Calculated properties

Nb3N (space group Pnma)
functional: DFT-LDA
cell volume per atom: 14.5 Å³/atom

ScInTe3 (space group Cmc21)
functional: hybrid DFT (HSE06)
theoretical direct band gap: 1.43 eV
bandgap calculated with spin–orbit coupling (SOC): 1.02 eV
D_calc: 5.12 g/cm³
energy above the lowest-energy combination of other phases: 12 meV/atom

ZrPt3 (space group P6_3/mmc, No. 194), (0001) surface plane
functional: DFT (r2SCAN)
E_surf: 1.77 J m-2

Bi3NbO7 (space group C2221)
functional: hybrid DFT (HSE06)
theoretical direct band gap: 3.16 eV

Cu8Al15SiO32 (space group C2/m, No. 12)
functional: r²SCAN+U
compression modulus: 205 GPa

AgMg2InS4 (space group Cm), (010) surface
functional: DFT (r2SCAN)
ionization energy: 5.82 eV

hexagonal ZrO
functional: r²SCAN+rVV10
formation energy per atom: -2.97 eV per atom

LuScRu2 (space group Fm-3m), (331) surface
functional: DFT (PBEsol)
E_surf: 2.11 J m-2

CdZn4S5 (space group R3m)
functional: hybrid DFT (HSE06)
theoretical bandgap: 2.75 eV
experiment: CdZn4S5 (alloy, F-43m): band gap 3.25 eV (film, 190 nm, optical absorption)

ordered Sb2Se2.25S0.75 (space group P-1, No. 2), Si_i
functional: the study of a defect (r²SCAN+rVV10, against HSE06's band edges)
defect formation enthalpy at mid-gap EF under the growth conditions most favourable to the defect: 1.07 eV
interstitial formation energy at mid-gap (elemental reference): -0.13 eV

YPaO4 (space group I4_1/amd, No. 141)
functional: DFT (r2SCAN)
magnetization M: 0.00 μB/atom

NaSr2AlP3 (space group C2/m), (11-2) surface
functional: r²SCAN+rVV10
E_surf: 0.88 J m-2

Ca5Ge2Bi (space group I4/mcm, No. 140)
functional: r²SCAN+rVV10
shear modulus μ: 33 GPa
E: 79 GPa

InRe4C14O14I3 (space group C2/c, No. 15), (100) surface plane
functional: r²SCAN+rVV10
E_surf: 0.10 J m-2

Mg18Hg17ZnS36 (space group C2, No. 5)
functional: r²SCANh
formation energy per atom: -0.97 eV per atom

ordered CdSe0.5S0.5 (space group P3m1, No. 156)
functional: r²SCAN+rVV10
theoretical bandgap: 1.19 eV